DFT results

Crystal  Space group  Case  Method  Remark  Energy of formation [eV/atom]  observed
CsCl-type LaZn  -  -  r2SCAN  -  -0.33  formation enthalpy = -60 kJ/mol (give or take 0.053, at 298 K, by solution calorimetry in tin)
Al1 As1 Ga2 Sb2  P3m1  -  PET-MAD-S 1.6 (machine-learned potential)  -  -0.29  -
BaAl2HfO6  Imm2  -  revPBE  doubtful: it includes the strain energy of another functional's geometry  -2.83  -
Pd2 Pt1 Si4 Ti1  Pm  -  PET-OMAD-S (machine-learned potential)  -  -0.60  -
Hf2 N5 Ru2 V1  I4/mmm  -  PW91  doubtful: it includes the strain energy of another functional's geometry  -0.88  -
Li4 Ni1 O7 Si2  Cc  -  PBE+U  -  -2.64  -
TiMoN2  P-6m2  -  PBEsol  -  -1.16  -
ordered CdS0.5Se0.5  P4/mmm  started as Pmm2  PBEsol  -  -0.49  -
H4 Li2 Pt1  I4/mmm  -  r2SCAN  doubtful: it includes the strain energy of another functional's geometry  -0.49  -
Al1 Ga2 N3  I-4m2  -  LDA  -  -1.12  -
Al5 In1 P6  Pmm2  -  PET-MAD-S 1.6 (machine-learned potential)  -  -0.67  -
In5P2As3  C2  -  r2SCAN  -  -0.38  -
Hf1 O7 Ti1 Y2  C2/m  C2/m order with 0% unlike pairs  PBE  -  -3.45  -
Co1 Rh1  R-3m  -  LDA  doubtful: it includes the strain energy of another functional's geometry  0.10  -
F6 La1 Lu1  P2/m  -  PBE  doubtful: it includes the strain energy of another functional's geometry  -3.98  -
Al3 N8 V3  P-6  -  PBE  -  -1.09  -